DFT results

At the r2SCAN level, substitutional In on the Sn site (InSn) in SnSi₅ in I4̄m2 (1 in 5) (remark: doubtful: it includes the strain energy of another functional's geometry) shows a substitutional energy of 0.59 eV.
When CuInSe2 (I-42d) is measured, the ionisation energy is 5.65 eV (single crystal, (011) face, photoelectron spectroscopy). According to LDA, the (110) facet of alpha-copper indium selenide (8.2 Å film) has an ionization energy of 5.33 eV.
At the PBEsol level, the (112̄0) facet of InAl₂P₂As in P3m1 (4.0 Å film) shows an electron affinity χ of 3.75 eV.
At the r2SCAN level, a thin (001)-oriented layer of ZrGeO₄ (zirconium orthogermanate) (about 10 Å thick, with Se for the outermost O) shows a theoretical bandgap of 0.62 eV.
According to r2SCAN, substitutional In on the Bi site (In_Bi) in tetragonal scheelite bismuth orthovanadate in I4₁/a (1 in 4) has a substitutional energy of -0.46 eV.
At the rev-vdW-DF2 level, a 2D sheet of SnO₂ (tin(IV) oxide) in P6₃mc (2 layers) shows a cleavage energy E_cl of 0.33 J/m².
At the WC level, substitutional Te on the Br site (TeBr) in a sheet of Sc₂F₃Br₃ (1 in 12) (remark: doubtful) shows an electron affinity χ of 4.78 eV.
In the lab, undoped SiSe2 (phase not stated) shows a band gap of 2.4 eV. According to HSE06@PBE, a neutral Se vacancy (VSe) in SiSe₂ (silicon(IV) selenide) in Ibam (48-atom cell) has a theoretical widest gap in the density of states around E_F of 2.395 eV and a theoretical gap between the highest occupied and lowest unoccupied levels of 2.395 eV.
At the SevenNet-l3i5 (machine-learned potential) level, a neutral Ti vacancy (VTi) (site 1 of 2) in BaSrTi₂O₆ (BST 50/50) in R3m (40-atom cell, from the pure elements) shows a defect formation energy of 14.18 eV.
According to MS2, a neutral Au vacancy (VAu) in AuBeSb in Cmc2₁ (24-atom cell) has a D(E) averaged from about 0.4 eV below to about 0.4 eV above E_F of 0.148 states/eV per atom.
According to PBE, Ta₃NbN₄ in Cmm2 has an a-axis length of 5.789 Å, a b-axis length of 5.901 Å and a c-axis lattice parameter of 5.118 Å.
At the r2SCAN level, the (100) surface of In3P2As in I-4m2 (8.5 Å film) shows an ionization energy of 5.32 eV.
According to r2SCAN+rVV10, substitutional Sb on the Se site (SbSe) in Pt₂S₂SeTe in P3m1 (1 in 4) (remark: doubtful: it includes the strain energy of another functional's geometry) has a substitutional energy of -0.18 eV.
According to rev-vdW-DF2, a sheet of CdPb3O4 in P4mm (1 layer) has an ionization energy of 4.21 eV.
At the vdW-DF-C09 level, InAl₃As₄ in Amm2 shows a direction-averaged hole mass m_h (harmonic mean) of 0.189 m₀.
In experiments on W (Im-3m), a = 3.16 Å (bcc, pyrolytic deposit) and the density is 19.3 g/cm³ (bulk). At the PBE level, W (wolfram) in Im3̄m shows an a-axis length of 3.184 Å, a crystallographic density D_x of 18.92 g cm⁻³, a mean nearest-neighbour distance of 2.757 Å and an average distance d_avg from W to the 8 nearest atoms of 2.757 Å.